Calculated properties

DFT-PBE gives half-Heusler SnNiTi a formation energy of -0.54 eV per atom.
HSE06, corrected for spin-orbit coupling gives orthorhombic Sn3CdCs2Se8 [P212121, orthorhombic] a theoretical least direct gap of 2.27 eV. When it is measured, the band gap is 2.16 eV (orthorhombic).
rVV10 predicts that Ga5Gd3O12 garnet has a lattice constant a of 12.553 Å. In experiments on it, a = 12.383 Å (garnet, single crystal, Czochralski-grown, slightly contaminated during growth).
optB88-vdW gives orthorhombic FeKO2 [Pbca, orthorhombic] a formation energy of -1.76 eV per atom. As measured, it has a formation enthalpy of -691 kJ/mol (298 K, thermochemical tables).